- GeSi2 [C2/m, No. 12]: Tersoff (force field) lowest optical phonon at the zone centre (negative if imaginary) 152.5 cm⁻¹
- InGaS2, sheet: PBE0@PBE calculated band gap 3.57 eV
- In3GaSe3S [P3m1, No. 156]: r2SCAN+D3(BJ) mean electron mass 0.12 electron masses
- MnFeCoNi9 [Amm2, No. 38]: PET-OMat-S (machine-learned potential) volume 11.0 Å³ per atom
- KIn2CP [P4mm], -2.25% biaxial strain in the (110) plane, other dimensions held: MACE-MPA-0 (machine-learned potential) energy relative to the unstrained cell 4.937 meV/atom, mean in-plane stress, positive in tension -1.223 GPa
- GaAlNAs [P3m1, No. 156], (0001)-plane biaxial strain: -1.6%: PBEsol (remark: doubtful) mean Fermi velocity 4.425 10⁵ m/s
- Sn4S5Se3 [R3m], -1.6% biaxial strain in the (0001) plane: MACE-MPA-0 (machine-learned potential) volume 24.8 Å³ per atom
- InScO3 [R-3, No. 148]: MACE-MPA-0 (machine-learned potential) bulk modulus 162 GPa
- Cr2Ru2Al3B2 [P4/mmm, No. 123]: PBE energy of formation -0.39 eV per atom
- ZrO2 [P42/nmc], -1% biaxial strain in the (001) plane: PBEsol calculated smallest direct gap 4.160 eV [experimental value: ZrO2 (tetragonal, P42/nmc): smallest direct gap = 5.87 eV (film, nanostructure, 5 nm layers in Al2O3 nanolaminate, Al2O3 absorption subtracted, optical transmission and reflection)]
- CoPt3Si8 [Cmmm, No. 65], under uniaxial strain of -1.5% in the [001] direction: PBE density of states within about 0.4 eV of the Fermi level 0.205 states/eV per atom, uniaxial stress, positive in tension -1.971 GPa
- WC-type NbN [P-6m2], at 10 GPa: PBE density of states within about 0.2 eV of the Fermi level 0.114 states/eV per atom
- Ge7C [Amm2, No. 38]: r2SCAN+SOC density of states within about 0.2 eV of the Fermi level 0.093 states/eV per atom
- Fe3Pd2 [I4/mmm, No. 139]: PBEsol density 9.817 g/cm³, mean distance to the nearest neighbour 2.608 Å, lattice constant a 2.634 Å, lattice constant c 18.55 Å, mean distance from the Pd site to its 14 nearest neighbours 2.789 Å
- LiCuMn4S8 [F-43m]: SevenNet-l3i5 (machine-learned potential) energy of formation -0.65 eV per atom
- CrSe2 [P63/mmc, No. 194], (0001)-plane biaxial strain: +1%: r2SCAN+rVV10 calculated smallest direct gap 0.713 eV [experimental value: CrSe2 (1H (trigonal prismatic) monolayer, P63/mmc): band gap = 0.75 eV (monolayer, film, nanostructure, scanning tunneling spectroscopy)]